DFT results

Q: What does r2SCAN+D3(BJ) give for Ir?
A: The V/N is 14.1 Å3/atom.
When it is measured, the volume is 14.15 Å³/atom (diffraction).

Q: What does DFT-PBEsol give for SrCaAu2Ga2 [P-3m1] (-1.5% uniaxial strain along [1-100]) (remark: without LO-TO splitting)?
A: The top zone-centre optical mode is 213 cm-1.

Task: estimate the MACE-MPA-0 (machine-learned potential) result for ScZrNi4Ga2 [P-6m2].
Answer: ΔHf -0.59 eV/atom

Q: What does DFT-PBEsol give for La2LuZr3Ga4 [C222]?
A: The V/N is 23.4 Å3/atom.

Q: What does DFT-PBEsol give for BaAl2S4 [Cccm]?
A: The lowest Γ-point phonon frequency excluding acoustic modes (imaginary reported as negative) is 39.30 cm-1, the mean electronic dielectric constant ε∞ is 4.612, the directionally averaged lattice thermal conductivity κL at room temperature is 4.125 W/m-K, the Tr(κL)/3 at room temperature with zero isotopic mass variance is 4.154 W/m-K and the directionally averaged long-wavelength refractive index is 2.147.

Task: estimate the DFT-PBEsol result for CaCdAl4 [F-43m].
Answer: bulk modulus B 59 GPa

Q: What does DFT-r2SCAN give for Zr3PdPt2Zn3In3 [Imm2]?
A: The maximum first-shell bond length around zinc is 3.377 Å.

Task: estimate the DD-RSH-CAM result for HfSSe [Pnma].
Answer: calculated lowest direct band-gap energy E_dir 1.659 eV

Task: estimate the PBEsol0 result for Cd2MgSTe2 [I-4m2].
Answer: calculated lowest direct band-gap energy E_dir 2.528 eV

Task: estimate the LDA+SOC result for Th2N2Se [P-3m1].
Answer: ΔHf -2.13 eV/atom

Task: estimate the r2SCAN+D3(BJ) result for SNF [P-421c] (P = 1 GPa).
Answer: V/N 13.6 Å3/atom

Q: What does revTPSS give for YAlF6 [Fm-3m] (-1.5% biaxial strain in the (001) plane)?
A: The V/N is 15.5 Å3/atom.

Q: What does PET-OMat-S (machine-learned potential) give for Sc5FeTe6 [P-31m]?
A: The ΔHf is -0.97 eV/atom.

Q: What does DFT-HSE06 give for TaMoCo6 [P-6m2] (at the lattice parameters of TaMoRh6)?
A: The electronic DOS in a window of about ±0.2 eV centered on the Fermi energy is 0.369 states/eV per atom, the degree of spin polarisation around EF is -17.17 % and the max. atomic spin moment ms is 2.224 μ_B.

Task: estimate the DFT-r2SCAN result for Rh2Cu [I4/mmm].
Answer: electronic DOS in a window of about ±0.2 eV centered on the Fermi energy 1.359 states/eV per atom, ⟨vF⟩ 3.311 10⁵ m/s, free-carrier plasma energy averaged over all directions 6.263 eV, free-carrier plasma energy in the ab plane 6.250 eV, c-axis Drude plasma frequency 6.287 eV and ρ0λ averaged over transport directions 5.303 10⁻¹⁶ Ω m²

Q: What does DFT-HSE06 give for Pb4SnS3Te2 [Imm2]?
A: The ΔHf is -0.43 eV/atom.

Q: What does DFT-HSE06 give for CsRbGeCl4 [I4mm] (+2% uniaxial strain parallel to [110])?
A: The average transverse strain is -0.627 %.

Q: What does DFT-HSE06 give for MgAl2TiO6 [R3] (-1.2% uniaxial strain parallel to [0001])?
A: The calculated lowest direct band-gap energy E_dir is 5.371 eV, the total energy per atom referenced to zero strain is 1.384 meV/atom and the applied uniaxial stress (σ > 0 for tension) is -3.991 GPa.

Task: estimate the DFT-HSE06 result for AgBSe2 [Cc] (P = 2 GPa).
Answer: calculated VBM–CBM gap 1.83 eV

Task: estimate the MACE-MPA-0 (machine-learned potential) result for Nb2Fe [I4/mcm].
Answer: ΔHf -0.09 eV/atom

Task: estimate the DFT-HSE06 result for Mg2Ti2Zr [I4/mmm].
Answer: ΔHf 0.11 eV/atom

Task: estimate the DFT-HSE06 result for BaIn2TeSe3 [C2].
Answer: V/N 33.6 Å3/atom

Q: What does DFT-PBEsol give for CoPdNi4 [Cmmm] (+1.5% biaxial strain in the (001) plane)?
A: The lowest Γ-point phonon frequency excluding acoustic modes (imaginary reported as negative) is 143.8 cm-1.

Q: What does DFT-PBEsol give for TaHfMoRh [P4mm]?
A: The bulk modulus B is 215 GPa.